Simulation summary

formula; symmetry; system; theory; mean atomic volume [Å³/atom]; experiment
ordered Ta0.75Nb0.25W; #123; -; PET-OMAD-S (machine-learned potential); 16.5; -
ordered Ta1.5Nb0.5W; #123; -; r2SCAN; 17.2; -
Cu3Au-type Cu3Pd; -; -; EAM (force field); 12.7; volume 12.56 Å³/atom (diffraction)
intermetallic WRu2Zn; #225; at 10 GPa; HSE06; 13.5; -
T′-CuLa2O4; #139; -1.5% biaxial strain in the (100) plane; CHGNet 0.3.0 (machine-learned potential); 14.4; unstrained CuLa2O4 (Cmce): volume 13.58 Å³/atom (diffraction)
intermetallic NiCo2Sn2; #156; -; LDA; 14.5; -
AsP2Ta3; #187; -; r2SCAN+SOC; 16.3; -
AgAsCuO4; #82; -; LDA+U; 12.8; -